DFT results

Crystal	Symmetry	Case	Theory	Remark	Result	experiment
CClN	Pmmn	at 1.5 GPa	HSE06+D3	-	volume per atom 18.4 Å³ per atom	CClN (Pmmn) at ambient pressure: volume = 21.63 Å³/atom (diffraction)
Cd₂Zn₂SeTe₃	Pmm2, No. 25	-	r2SCAN	without LO-TO splitting	highest optical phonon frequency at Γ 188 cm^-1	-
ordered MnS₀.₅Te₀.₅	Pmn2₁, No. 31	under 1.5 GPa	PET-OMat-S (machine-learned potential)	-	volume per atom 25.5 Å³ per atom	-
Mo₂P₃	P6̄m2, No. 187	(0001)-plane biaxial strain: +0.75%	HISS	-	calculated band gap 0.00 eV	-
GaSb3Se4Te2	R3m	+1.6% biaxial strain in the (0001) plane, other dimensions held	r2SCAN	-	calculated band gap 0.17 eV	-
Ga₃B₂As₄Sb	R3m, No. 160	-	PBEsol	-	volume per atom 19.9 Å³ per atom	-
Sr₃W₂O₉	R3̄m, No. 166	-	SOGGA11	doubtful	hole effective mass (harmonic mean over directions) 1.611 m0	-
Ti₆As	P3̄1m, No. 162	-	PET-OMAD-S (machine-learned potential)	without LO-TO splitting	highest optical phonon frequency at Γ 372 cm^-1	-
Cu2HgSiSTeSe2	Cm	-	PET-OMat-S (machine-learned potential)	-	transverse wave speed c_T in a polycrystalline solid 1.991 km/s; Debye characteristic temperature from elastic data 231.6 K	-
TiPt₂S₃Se₃	P3m1, No. 156	(0001)-plane biaxial strain: -4.5%	rVV10	-	lowest optical-branch frequency at the BZ center (negative for an imaginary mode) 16.28 cm^-1	-
SrAg₂GaSn	I4mm, No. 107	-	r2SCAN	-	formation energy per atom -0.36 eV atom⁻¹	-
Rb₂AuCuSe₂	C2/m, No. 12	-	r2SCAN	-	minimum distance from Rb to its nearest neighbors 3.468 Å; longest Rb–neighbour distance in the first coordination sphere 3.709 Å	-
LuAgSn	P63mc	-	PBEsol	doubtful	ħω_p,c 1.672 eV	-
half-Heusler ZrNiGe	F4̄3m, No. 216	(001)-plane biaxial strain: +1.5%	r2SCAN	-	volume per atom 17.1 Å³ per atom	-
TiV₂Ru	F4̄3m, No. 216	under 9 GPa	N12	-	density of states N(E) averaged over approximately E_F ± 0.2 eV 1.116 states/eV per atom; mean Fermi velocity ⟨v_F⟩ 3.892 10⁵ m/s	-
Sr₃Ca₅N₄F₄	Cm, No. 8	-	LDA	-	formation energy per atom -2.47 eV atom⁻¹	-